First-principles data

## HfPt₂Ga (space group P6₃/mmc)
SCAN+rVV10 results
atomic volume: 16.4 Å^3/atom

## Ga₄In₂N₄SbP (space group Cm)
PET-OMat-S (machine-learned potential) results
atomic volume: 16.7 Å^3/atom

## BaMg₂O₃ (space group Immm)
HSE06 results
atomic volume: 13.2 Å^3/atom

## NiAs-type titanium monosulfide, -2.4% [1-100] uniaxial strain
PET-MAD-S 1.6 (machine-learned potential) results
atomic volume: 14.7 Å^3/atom
experimental value: unstrained TiS (P63/mmc): volume 15.18 Å³/atom (diffraction)